At the DFT-PBE level, the MgHg2S2Se (11-20) surface in P3m1 (film 6.4 angstroms in thickness) shows a theoretical smallest direct gap of 1.315 eV.
At the PBE0@PBE level, a two-dimensional (2D) nanosheet of SnPtS4 (tin platinum sulfide) in P2/m (number of layers: 1) shows a theoretical smallest direct gap of 3.234 eV.
According to DFT-HSE06, a (11-20)-oriented film of ScInN2 (scandium indium nitride) (roughly 7 angstroms thick) has a theoretical smallest direct gap of 2.504 eV.
At the r2SCAN+D4 level, BiSbSTe2 in R3m shows a theoretical smallest direct gap of 0.685 eV.
In experiments on BP (F-43m), the smallest direct gap is 4.25 eV (film, photo- and electroreflectance). According to DFT-HSE06, the wurtzite boron phosphide (10-10) surface (film 11.0 angstroms in thickness) has a theoretical smallest direct gap of 2.309 eV.
Measurements on bulk GeS (Pnma) find a smallest direct gap of 1.7 eV (single crystal, 20 K, photoreflectance). At the DFT (LDA) level, a two-dimensional (2D) nanosheet of orthorhombic germanium monosulfide in Pnma (number of layers: 1) shows a theoretical smallest direct gap of 1.745 eV.
At the DFT-HSE06 level, Cd2Zn3S4Se in R3m shows a theoretical smallest direct gap of 2.423 eV.
At the HSEsol level, the (10-10) surface of KSnAs in P63mc (7.1 Å film) shows a theoretical smallest direct gap of 1.053 eV.